First-principles data

| formula | space group | experiment | theory | remark | ΔE_f [eV per atom] |
|---|---|---|---|---|---|
| tetragonal Sn2Ag5 | #123 | - | HSE06 | doubtful: it includes the strain energy of another functional's geometry | 0.07 |
| 3R-molybdenum ditelluride | #160 | MoTe2 (P21/m): formation enthalpy = -84 kJ/mol (powder, 298.15 K, quoted from O'Hare and Hope) | HSE06 | doubtful: it includes the strain energy of another functional's geometry | -0.33 |
| ZrAgGa2 | P4/mmm | - | rSCAN | - | -0.43 |
| rhombohedral Au3Rb2CsAs2 | #166 | - | HSE06 | doubtful: it includes the strain energy of another functional's geometry | -0.55 |
| orthorhombic SbN2F5 | #71 | - | r2SCAN | doubtful: it includes the strain energy of another functional's geometry | -1.81 |
| trigonal AlGa5PSb5 | #156 | - | r2SCAN | - | -0.23 |
| monoclinic BiPb2YO6 | #12 | - | r2SCAN+rVV10 | - | -1.86 |
| rhombohedral Sn3Te2Se | #155 | - | r2SCAN+SOC | - | -0.14 |
| trigonal PdNiMnSe6 | #149 | - | rVV10 | not the ground state | -0.30 |
| orthorhombic ordered Hg0.5Cd0.5Se0.25Te0.75 | #38 | - | PBEsol | - | -0.28 |
| tetragonal ordered Cd0.8Hg0.2Se0.2Te0.8 | #82 | - | r2SCAN | - | -0.53 |
| hexagonal Zn2Sr | #191 | - | BEEF-vdW | - | -0.28 |
| monoclinic ordered In0.5Al0.5Se | #15 | - | HSE06 | - | -0.79 |
| BaIr2Sb2 | I4/mmm | - | PBEsol | - | -0.45 |
| AlGa4As5 | R3m | - | PET-OMat-S (machine-learned potential) | - | -0.36 |
| trigonal YLa2O3 | #164 | - | GAM | - | -2.42 |
| rhombohedral Ac2SH4 | #166 | - | r2SCAN | - | -1.20 |
| tetragonal Zr3Mg5 | #139 | - | PBEsol | - | 0.09 |
| orthorhombic ordered Hf0.5Zr0.5O2 | #31 | - | r2SCAN | - | -3.67 |
| monoclinic BiPSe2I2 | #6 | - | RPA@r2SCAN | - | -0.27 |
| Al3Co2 | P-3m1 | - | AM05 | - | -0.42 |
| orthorhombic BiCdSr2Sb | #36 | - | LDA | - | -0.83 |
| monoclinic ordered Cs0.75Rb1.25Se | #6 | - | PBEsol | - | -1.05 |
| MgCd3SeTe3 | P3m1 | - | LDA | - | -0.50 |